Cs3FH2 [P-3m1], neutral cesium self-interstitial, 24-atom cell / DFT-PBEsol / total spin magnetic moment of the cell: 1 μB / largest local magnetic moment (spin contribution): 0.033 μB
Cl6Cs2KRh (110) [Fm-3m], 11.2 Å film / HISS+SOC / theoretical energy band gap: 3.91 eV
As4Ga7N3 [R3], oxygen on the nitrogen site, 1 in 6 / r²SCAN+D3(BJ) / ΔE_sub: -1.16 eV
Al5N4P [Imm2] / PET-OMat-S (machine-learned potential) / bulk modulus B: 156 GPa
SrTiN2 [P4/nmm], (100) surface, 17.3 Å film / r²SCAN+SOC / theoretical direct band gap: 1.423 eV [experiment: bulk SrTiN2 (P4/nmm): band gap = 1.63 eV (polycrystal, optical absorption edge)]
Co4Pt3 [I4/mmm], (100) surface, 5.3 Å film / DFT-PBEsol (remark: doubtful: the cells may differ in a second way, such as a distortion that only some of them made, so their differences needn't come from the stated change) / γ_surf: 2.21 J m-2
HfLa2MgO6, (11-20) thin film, about 11 Å thick, with Se for the outermost O / DFT (r2SCAN) / theoretical direct band gap: 3.130 eV
AlAu3Sr2 [Pmm2] / DFT (r2SCAN) / density of electronic states g(E) within roughly 0.4 eV on either side of the Fermi level: 0.515 states/eV per atom / polycrystalline shear modulus in the Voigt-Reuss-Hill approximation: 17.48 GPa / VRH Young's modulus: 47.41 GPa / Voigt-Reuss-Hill Poisson ratio ν_VRH: 0.356 / longitudinal wave velocity of the polycrystalline aggregate: 3.012 km/s / transverse elastic wave velocity in the polycrystal: 1.425 km/s
Pt2Ni5 [C2/m], (100) surface, 7.9 Å film / DFT (r2SCAN) / density of electronic states g(E) within roughly 0.2 eV on either side of the Fermi level: 0.971 states/eV per atom / spin polarization around the Fermi energy: -73.31 % / largest local magnetic moment (spin contribution): 1.028 μB
Co2Ni (001) [I41/amd], 10.3 Å film / hybrid DFT (HSE06) / density of electronic states g(E) within roughly 0.2 eV on either side of the Fermi level: 0.325 states/eV per atom / largest local magnetic moment (spin contribution): 2.137 μB
F6GeTl2 (110) [Fm-3m], 6.0 Å film / DFT (r2SCAN) / theoretical energy band gap: 5.48 eV
BaCoO3 (100) [Cmcm], 5.7 Å film / PET-OMat-S (machine-learned potential) / γ_surf: 0.54 J m-2
Ba3Cu2O5 (010) [Immm], 6.1 Å film / DFT (r2SCAN) / theoretical direct band gap: 0.555 eV
Au3MnPd12 [P4/mmm], neutral gold vacancy (site 2 of 2), 32-atom cell, from the pure elements / OFR2 (remark: doubtful: it includes the strain energy of another functional's geometry) / energy of formation: 1.68 eV
InPd2 (001) [Pnma], 16.5 Å film / HSE12s / density of electronic states g(E) within roughly 0.2 eV on either side of the Fermi level: 0.305 states/eV per atom
Sc8As3PTe3 [R-3m], neutral As-on-Te antisite, 30-atom cell, from the pure elements / SevenNet-0 (machine-learned potential) / energy of formation: -0.10 eV